Within DFT-PBEsol, W2TiGeSi5 in I4mm (+3% biaxial strain in the (001) plane) is found to have a volume per atom of 14.4 Å^3/atom. rock-salt TaC in Fm-3m was studied in DFT-PBEsol, where its volume per atom equals 11.0 Å^3/atom. When TaC (Fm-3m) is measured, the volume is 11.04 Å³/atom (diffraction). Cu3Co in Imm2 was studied in WC, where its volume per atom equals 11.1 Å^3/atom. Mo3ReS4Te4 in Pm, No. 6 (+1.6% biaxial strain in the (001) plane) was studied in r2SCAN+D3(BJ), where its volume per atom equals 21.7 Å^3/atom. Within DFT-PBEsol, orthorhombic HfZr<sub>2</sub>GeO<sub>8</sub> in Amm2, orthorhombic is found to have a volume per atom of 10.8 Å^3/atom. Within PET-OMat-S (machine-learned potential), tetragonal SrCaS<sub>2</sub> in P4/mmm, tetragonal is found to have a volume per atom of 25.7 Å^3/atom. Within DFT-PBE, hexagonal ZnTe in P6<sub>3</sub>mc, hexagonal is found to have a volume per atom of 29.4 Å^3/atom. When it is measured, the volume is 27.59 Å³/atom (diffraction). Within PET-OMat-S+D3(BJ) (machine-learned potential), trigonal InGaSb<sub>2</sub> in P3m1, trigonal (+1% (0001) biaxial strain) is found to have a volume per atom of 32.4 Å^3/atom. Si-III was studied in DFT-PBE, where its volume per atom equals 18.4 Å^3/atom. In the lab, it shows a volume of 18.26 Å³/atom (diffraction). Within PET-OMat-S+D3(BJ) (machine-learned potential), trigonal In<sub>5</sub>GaN<sub>6</sub> in P31m, trigonal is found to have a volume per atom of 15.0 Å^3/atom. WZ InP was studied in r2SCAN+D4, where its volume per atom equals 25.5 Å^3/atom. In the lab, InP (F-43m) shows a volume of 25.27 Å³/atom (diffraction). hexagonal Pd<sub>3</sub>Ni<sub>3</sub>GeSi<sub>2</sub> in P-6, hexagonal (under 8 GPa pressure) was studied in DFT-PBEsol, where its volume per atom equals 12.2 Å^3/atom. Within DFT-r2SCAN, cubic TiTaRu<sub>2</sub> in Fm-3m, cubic is found to have a volume per atom of 15.1 Å^3/atom. rhombohedral ZrRuN<sub>2</sub> in R-3m, rhombohedral was studied in SevenNet-0+D3(BJ) (machine-learned potential), where its volume per atom equals 10.6 Å^3/atom. Within DFT-PBE, cubic Al in Fm-3m, cubic is found to have a volume per atom of 16.3 Å^3/atom. Measurements on it find a volume of 16.41 Å³/atom (diffraction). Within DFT-PBE, cubic WO<sub>3</sub> in Pm-3m, cubic (-1% (110) biaxial strain) is found to have a volume per atom of 13.6 Å^3/atom. When unstrained WO3 (P21/c) is measured, the volume is 13.24 Å³/atom (diffraction). Mg3ZnO4 in P4/mmm was studied in RPBE+D3, where its volume per atom equals 9.7 Å^3/atom. tetragonal SnSi<sub>4</sub>Ge<sub>5</sub> in I-4, tetragonal (uniaxial strain ε = -1% along [001]) was studied in DFT-r2SCAN, where its volume per atom equals 22.4 Å^3/atom. rhombohedral AlB<sub>5</sub>N<sub>6</sub> in R32, rhombohedral was studied in MACE-MPA-0+D3(BJ) (machine-learned potential), where its volume per atom equals 9.3 Å^3/atom. Within revPBE, hexagonal NbB<sub>2</sub> is found to have a volume per atom of 9.3 Å^3/atom. Within PBE+D3(BJ), CdSnO2 in Pm is found to have a volume per atom of 17.2 Å^3/atom. MgAl2N2 in R-3m was studied in MACE-MPA-0 (machine-learned potential), where its volume per atom equals 11.2 Å^3/atom. Within DFT-PBE, tetragonal Li<sub>2</sub>MnCoAs<sub>2</sub> in P-4m2, tetragonal (+2.4% (001) biaxial strain) (remark: doubtful) is found to have a volume per atom of 15.7 Å^3/atom. Within LAK, rutile GeO2 in P42/mnm (-1% biaxial strain in the (001) plane) is found to have a volume per atom of 9.5 Å^3/atom. Experiment gives unstrained GeO2 (P42/mnm) a volume of 9.22 Å³/atom (diffraction). Within DFT-PBEsol, tetragonal TaRuCoAl in P4mm, tetragonal is found to have a volume per atom of 13.6 Å^3/atom. orthorhombic Fe<sub>6</sub>Co<sub>5</sub>Ni in Pmmm, orthorhombic was studied in EAM (force field), where its volume per atom equals 11.4 Å^3/atom. Within DFT-PBEsol, tetragonal In<sub>2</sub>BAlN<sub>4</sub> in I-4, tetragonal is found to have a volume per atom of 11.1 Å^3/atom. Within rev-vdW-DF2, hexagonal MgSnSeTe in P-6m2, hexagonal (under 1 GPa pressure) is found to have a volume per atom of 34.7 Å^3/atom. Within MACE-MPA-0 (machine-learned potential), monoclinic PtCu<sub>3</sub> in C2/m, monoclinic (-0.75% (100) biaxial strain) is found to have a volume per atom of 12.9 Å^3/atom. Within MACE-MPA-0 (machine-learned potential), defect chalcopyrite HgAl<sub>2</sub>Se<sub>4</sub> (+1.5% (110) biaxial strain) is found to have a volume per atom of 27.5 Å^3/atom. Experiment gives unstrained HgAl2Se4 (I-4) a volume of 24.99 Å³/atom (diffraction). tetragonal HgBr<sub>2</sub> in P4<sub>2</sub>/nmc, tetragonal was studied in DFT (LDA), where its volume per atom equals 30.4 Å^3/atom. In experiments on HgBr2 (Cmc21), the volume is 32.73 Å³/atom (diffraction). Within DFT-PBEsol, monoclinic Ag<sub>6</sub>GeCrS<sub>8</sub> in Pm, monoclinic is found to have a volume per atom of 21.1 Å^3/atom.